Simulation summary

Formula & Space group & Case & Method & Remark & Result & experiment \\
\hline
Sr$_8$P$_5$F(110) surface & I$\bar{4}$ & - & r2SCAN+rVV10 & may be polar & surface formation energy 0.70 J m⁻² & - \\
perovskite-type LuRh$_3$B(111) surface & - & - & DFT-r2SCAN & - & surface formation energy 2.31 J m⁻² & - \\
HgCdTeSe & R3m & - & HSE06+D3 & - & net magnetization 0.00 Bohr magnetons per atom & - \\
Nb4InC2 & Cmcm & - & DFT-r2SCAN & - & G 88 GPa; Young's modulus of elasticity 232 GPa & - \\
ZnAl$_2$Se$_4$ & I$\bar{4}$ & $\mathrm{V_{Se}}^{×}$ defect & DFT-r2SCAN & - & M$_{tot}$(with vacancy) − M$_{tot}$(pristine) 0.00 Bohr magnetons & - \\
ZrNb$_2$Fe$_9$(01$\bar{1}$8) surface & R$\bar{3}$m & - & DFT-r2SCAN & - & surface formation energy 2.47 J m⁻² & - \\
2H-SrNiO$_3$ & - & - & r2SCAN+U+rVV10, without spin-orbit coupling, at 300 K & - & electron DOS mass 5.07 mₑ; m*$_{DOS}$,h 1.91 mₑ & - \\
LaOS & Cmce & - & DFT-r2SCAN & - & average volume per atom 19.6 Å3/atom & volume = 19.43 Å³/atom (diffraction) \\